Calculated properties

[DFT (PBEsol)] thortveitite-type zinc pyrovanadate, (010) biaxial strain, ε = +1%: theoretical band gap = 1.96 eV
[DFT (LDA)] Na2O [Pn-3m], on the lattice of Ag2O: theoretical band gap = 0.75 eV
[hybrid DFT (HSE06)] TaNbMo2O11 (tantalum niobium molybdenum oxide) [R3m, #160]: theoretical band gap = 3.74 eV
[GLLB-SC] PbBaZr2O6 (lead barium zirconium oxide) [P4/mmm, #123], ε_[100] = +1%, uniaxial: theoretical band gap = 6.00 eV
[AM05] Cd3ZnS3Se [R3m, #160]: theoretical band gap = 1.12 eV
[optB88-vdW] Ga2NAs [R3m, #160]: theoretical band gap = 0.00 eV
[PBE0@PBE] Nb2O5 (niobium pentoxide) [Pmm2, #25]: theoretical band gap = 3.99 eV; vs lab value: Nb2O5 (phase not stated): band gap = 3.4 eV (n-type)
[revPBE] alpha-Ta2C [P-3m1], -1% biaxial strain in the (0001) plane: theoretical band gap = 0.00 eV; vs lab value: unstrained Ta2C (P-3m1): band gap = 0 eV (a metal, no gap)
[DFT (PBE)] monoclinic HfO2 [P21/c]: theoretical band gap = 4.10 eV; vs lab value: band gap = 6.0 eV (monoclinic, approximate)
[GW (G0W0 from PBE)] TlAlSe2 (thallium aluminum selenide) [I4/mcm, #140]: theoretical band gap = 0.96 eV
[HSE06@PBE] Mo4SeTe7 [P3m1, #156], (0001) biaxial strain, ε = +1%: theoretical band gap = 0.77 eV
[LAK] TiSiO4 (titanium orthosilicate) [P2, #3]: theoretical band gap = 4.64 eV
[DFT (PBEsol)] YSc2InN4 [I-4m2]: theoretical band gap = 0.67 eV
[hybrid DFT (HSE06)] cubic BaVO3: theoretical band gap = 0.00 eV
[hybrid DFT (HSE06)] Sc2InGaS6 (scandium indium gallium sulfide) [Cm, #8], (001) biaxial strain, ε = +2%: theoretical band gap = 2.44 eV
[DFT (LDA)] MgLu2O4 [I4/mmm], at 1.5 GPa: theoretical band gap = 3.40 eV
[HSE06@PBE] Zn4Se2STe [Pm, #6]: theoretical band gap = 1.71 eV
[DFT (PBE)] PbAs2O6 [P-31m]: theoretical band gap = 2.08 eV
[HSE06@PBE] Ge3Sn3N8 [P-6, #174], at a pressure of 10 GPa: theoretical band gap = 2.11 eV
[DFT (PBEsol)] ScN (scandium nitride) [F-43m, #216], using the InN cell parameters: theoretical band gap = 2.33 eV; vs lab value: unstrained ScN (Fm-3m): band gap = 0.9 eV
[DFT (PBE)] CoNi2GeAl2 [P4mm, #99], ε_[110] = +1.2%, uniaxial: theoretical band gap = 0.00 eV
[HSE06@PBE] stishovite (silica): theoretical band gap = 7.69 eV; vs lab value: optical gap = 8.75 eV (single crystal, 290 K, optical absorption threshold)
[DFT (r2SCAN)] KSnSb (potassium tin antimonide) [P63mc, #186]: theoretical band gap = 0.54 eV; vs lab value: optical gap = 0.54 eV (from a Tauc plot for an indirect gap, at an unstated temperature, by diffuse reflectance)
[rSCAN] HfTiO4 (hafnium titanate) [P2/c, #13]: theoretical band gap = 3.50 eV; vs lab value: HfTiO4 (orthorhombic, Pbcn): optical gap = 3.42 eV (film, annealed, indirect allowed transition, XPS Hf:Ti 0.38:0.62, optical absorption)
[HSE06@PBE] In3AlN4 (indium aluminum nitride) [Cm, #8], (001) biaxial strain, ε = +1.5%: theoretical band gap = 1.30 eV
[B3LYP] In3GaTe2Se2 [P3m1, #156], (0001) biaxial strain, ε = +2% (remark: doubtful: the step to a band edge, which was taken from another method's bands, may not hold here): theoretical band gap = 0.36 eV
[HSEsol] Mg3S2Se [P3m1]: theoretical band gap = 3.79 eV
[DFT (PBE)] Na2Si2O5 (sodium disilicate) [Ccc2, #37], (001) biaxial strain, ε = +1%: theoretical band gap = 4.30 eV
[HSEsol] CaZnBr4 (calcium zinc bromide), two-dimensional (2D) nanosheet: theoretical band gap = 4.69 eV
[DFT (PBEsol)] Li3SbNi2O6 [C2/m, #12], ordering with C2/m symmetry, 67% of pairs unlike: theoretical band gap = 1.43 eV
[HSE06@PBE] HfZrGe2O8 [I-4]: theoretical band gap = 5.79 eV
[PBE+D3] bismuthinite (Bi2S3) [Pnma], +2.4% biaxial strain in the (001) plane: theoretical band gap = 1.30 eV; vs lab value: unstrained Bi2S3 (orthorhombic, Pnma): band gap = 1.3 eV